At the r2SCAN meta-GGA level, La4GeSe3 [I4/mmm, No. 139] shows a cell volume per atom of 29.2 Å^3/atom.

According to RPBE, orthorhombic DyBCO (001) has an O adsorption energy (RPBE) of 2.42 eV, an OH adsorption energy (RPBE) of 0.71 eV and a RPBE adsorption energy difference ΔE_O − ΔE_OH of 1.71 eV.

At the r2SCAN meta-GGA level, the (116) surface of TbNi2Ge2 (terbium nickel germanide) [I4/mmm, No. 139] (spin polarisation off) shows a vacuum work function of 4.06 eV.

According to a hydrogen-like model (on r2SCAN's band mass), Ca in an interstitial position in HgGa4Sb4Te [R3m, No. 160] (remark: a hydrogen-like estimate) has a defect donor level below the conduction band edge of 0.00 eV and a distance of the deepest charge transition level from the closer band edge of 0.01 eV.

According to HSE06 hybrid DFT, Ca4Ta6O19 (calcium tantalum oxide) [I23, No. 197] has a calculated smallest direct gap of 4.33 eV and a calculated electronic band gap E_g with SOC included of 4.34 eV.

At the r2SCAN meta-GGA level, La3Ni4Si4 (lanthanum nickel silicide) [Immm, No. 71] (remark: −2.35 eV on another face) shows an O adsorption energy (r2SCAN) of -2.084 eV.

At the r2SCAN+rVV10 level, ordered CdTe0.5S0.5 [Pna21, No. 33] shows a shear modulus of 15 GPa and a Young's modulus of 40 GPa.

According to DFT (PBEsol), TiSn2O4 (titanium tin oxide) [P42/mbc, No. 135] (compare: mixture) has a PBEsol equilibrium volume of 15.16 Å^3/atom and an E_f (PBEsol) of -2.089 eV atom⁻¹.

At the r2SCAN meta-GGA level, a dilute Co impurity in intermetallic Ta5Au [Cmmm, No. 65] shows a cobalt heat of solution of -0.35 eV, a solution energy of Co at the solubility limit of 0.15 eV and a Co-induced volume change per dopant atom of -4.9 Å3.

According to HSE06 hybrid DFT, AgHg2AlTe4 (silver mercury aluminum telluride) [I-42m, No. 121] has a calculated energy band gap of 0.92 eV.

According to G₀W₀@r2SCAN, Hg2Sb3Cl [C2/c, No. 15] (atoms: as cut) has a calculated E_g^QP (G₀W₀) of 1.11 eV.

At the r2SCAN meta-GGA level, YSGG garnet shows a calculated energy band gap of 4.38 eV.

According to HSE06 hybrid DFT, Cs2HfW3O12 (cesium hafnium tungsten oxide) [R-3m, No. 166] has a calculated energy band gap of 3.98 eV. Experiment gives CsHf0.5W1.5O6 (alloy, Fd-3m) a band gap of 3.5 eV (diffuse reflectance).

According to r2SCAN, against HSE06's band edges, Ga-site Hg in ZB gallium arsenide has a defect acceptor level above the valence band edge of 0.17 eV and a distance of the deepest charge transition level from the closer band edge of 0.17 eV.

According to PBE0, AuGe2Si21O48 [C2, No. 5] has a cell volume per atom of 13.4 Å^3/atom.

At the r2SCAN meta-GGA level, NbPtSi (niobium platinum silicide) [Pnma, No. 62] shows a calculated energy band gap of 0.00 eV.